{"formula": "scandium tantalate", "sg": "C2/c", "xc": "SevenNet-0 (machine-learned potential)", "volume [Å³ per atom]": 11.4}
{"formula": "face-centered cubic nickel(110) slab", "case": "13.5 Å film", "xc": "GGA-PBEsol", "mean distance to the nearest neighbour [Å]": 2.398, "distance between the film's outermost nuclei [Å]": 12.04, "shortest distance between two atoms [Å]": 2.353}
{"formula": "Pt2CoTi3GeSi2", "sg": "Amm2", "xc": "DFT-LDA", "remark": "doubtful: it includes the strain energy of another functional's geometry", "formation energy [eV per atom]": -0.90}
{"formula": "Pt3Au2Ag", "sg": "Amm2", "case": "(010) surface, 5.5 Å film", "xc": "BLYP", "density of states within about 0.2 eV of the Fermi level [states/eV per atom]": 0.749}
{"formula": "Ti6GaAl5", "sg": "C2/m", "xc": "GGA-PBEsol", "lattice constant a [Å]": 7.901, "lattice constant b [Å]": 8.036, "lattice constant c [Å]": 6.237, "density [g/cm³]": 4.347, "mean distance to the nearest neighbour [Å]": 2.787, "β of the conventional cell [°]": 108.4}
{"formula": "B31 manganese phosphide(001) slab", "case": "5.8 Å film", "xc": "SevenNet-0 (machine-learned potential)", "surface energy [J/m²]": 1.46}
{"formula": "anhydrite II (calcium sulfate)", "case": "(100) surface plane, 10.5 Å film", "xc": "HSE06@PBE", "electron affinity [eV]": 1.25}
{"formula": "GeSb2S2Te2", "sg": "R3m", "case": "freestanding sheet, 1 layer", "xc": "r2SCAN+rVV10", "remark": "doubtful", "ionization potential [eV]": 4.44}
{"formula": "K4BrCl3", "sg": "Pm-3m", "xc": "GGA-PBEsol", "mean electronic relative permittivity": 2.438, "long-wavelength refractive index (mean over directions)": 1.562, "birefringence (extraordinary less ordinary index)": 0.000}
{"formula": "Ge2SSe", "sg": "P2_1/m", "case": "freestanding sheet, 4 layers", "xc": "HSE06@PBE", "calculated smallest direct gap [eV]": 1.680, "measured": "bulk Ge2SSe (alloy, Pnma): smallest direct gap = 1.38 eV (polarised absorption and photoreflectance)"}
{"formula": "cadmium chloride", "sg": "R-3m", "case": "freestanding sheet, 5 layers", "xc": "r²SCAN", "calculated smallest direct gap [eV]": 4.285, "measured": "bulk CdCl2 (R-3m): band gap = 6.4 eV (single crystal, near-normal-incidence reflectance)"}
{"formula": "WNb4CN4", "sg": "P3m1", "case": "neutral Nb vacancy (VNb) (site 2 of 4), 40-atom cell, from the pure elements", "xc": "r2SCAN+rVV10", "remark": "doubtful: it includes the strain energy of another functional's geometry", "formation energy [eV]": 4.06}
{"formula": "FeSi-type ruthenium monosilicide", "sg": "P2_13", "case": "neutral Si on the Ru site (SiRu), 32-atom cell, Si-rich", "xc": "PET-OMat-S (machine-learned potential)", "formation energy [eV]": 0.39}
{"formula": "Al3Ga3As5Sb", "sg": "P3m1", "case": "neutral As vacancy (VAs) (site 2 of 5), 36-atom cell", "xc": "PBE+D3", "remark": "doubtful: the moment doesn't fit the electron count, so bands are partly filled on this k-mesh", "net spin moment of the cell [μB]": 0.873, "largest spin moment on one atom [μB]": 0.212}
{"formula": "HZO(100) slab", "sg": "Pmmn", "case": "5.4 Å film", "xc": "HSE06@PBE", "ionization potential [eV]": 5.84}
{"formula": "ZnBeO2(110) slab", "sg": "I-42d", "case": "6.1 Å film", "xc": "DFT-LDA", "ionization potential [eV]": 6.67}
{"formula": "Al2Ba3Si2(100) slab", "sg": "Immm", "case": "4.3 Å film", "xc": "GGA-PBE", "density of states within about 0.2 eV of the Fermi level [states/eV per atom]": 1.046}
{"formula": "2H-tungsten disulfide", "sg": "P6_3/mmc", "case": "under +2.4% of biaxial strain in the (0001) plane", "xc": "HSE", "calculated widest gap near the Fermi level [eV]": 1.302, "calculated gap between filled and empty levels [eV]": 1.302, "measured": "unstrained WS2 (2H, P63/mmc): band gap = 1.4 eV (bulk, indirect)"}
{"formula": "InScY2N4(010) slab", "sg": "Cm", "case": "5.1 Å film", "xc": "MACE-MPA-0 (machine-learned potential)", "surface energy [J/m²]": 2.03}
{"formula": "Ga2AsSb", "sg": "R3m", "case": "Si substituting for Ga (SiGa) (next to 3 As and 1 Sb), 25% Si", "xc": "GGA-PBE", "remark": "doubtful", "density of states within about 0.4 eV of the Fermi level [states/eV per atom]": 0.163}
{"formula": "In2AlSb3", "sg": "I-4m2", "xc": "GGA-PBEsol", "lattice constant a [Å]": 4.530, "lattice constant c [Å]": 19.15, "density [g/cm³]": 5.255, "mean distance to the nearest neighbour [Å]": 2.751, "shortest distance between two atoms [Å]": 2.697}
{"formula": "Al4AsP3O16", "sg": "I-4", "xc": "GGA-PBEsol", "energy of mixing from AlAsO4 and AlPO4 in the I-4 structure [meV/atom]": 2.119}
{"formula": "AlGaNP", "sg": "P3m1", "xc": "GGA-PBEsol", "bulk modulus [GPa]": 110}
{"formula": "Cr2Nb5TiC4", "sg": "Pm", "xc": "r²SCAN", "density of states within about 0.4 eV of the Fermi level [states/eV per atom]": 0.540}
{"formula": "PdPtSi2(100) slab", "sg": "Pmn2_1", "case": "5.3 Å film", "xc": "GGA-PBE", "density of states within about 0.4 eV of the Fermi level [states/eV per atom]": 0.447}
{"formula": "NaZnSb", "sg": "P4/nmm", "case": "(100) surface, 8.8 Å film", "xc": "r²SCAN", "calculated band gap [eV]": 0.44}
{"formula": "Ti2ZnMgO6", "sg": "R3", "xc": "SevenNet-0 (machine-learned potential)", "formation energy [eV per atom]": -2.71}
{"formula": "Al2Ga2As3Sb(11-20) slab", "sg": "R3m", "case": "4.2 Å film", "xc": "DFT-LDA", "electron affinity [eV]": 3.80}
{"formula": "TaNbC2", "sg": "P-6m2", "xc": "PET-OMat-S (machine-learned potential)", "remark": "without LO-TO splitting", "highest zone-center phonon frequency [cm⁻¹]": 660}
{"formula": "delta-Pd2Al3", "sg": "P-3m1", "case": "Pt substituting for Pd, 1 in 12", "xc": "GGA-PBE", "density of states within about 0.4 eV of the Fermi level [states/eV per atom]": 0.243}
{"formula": "Ag2CO3", "sg": "P21/m", "case": "(001) surface, 14.8 Å film", "xc": "GGA-PBEsol", "surface energy [J/m²]": 0.40}
{"formula": "alpha-cristobalite-like carbon dioxide(100) slab", "case": "4.1 Å film", "xc": "GGA-PBE", "ionization potential [eV]": 8.08}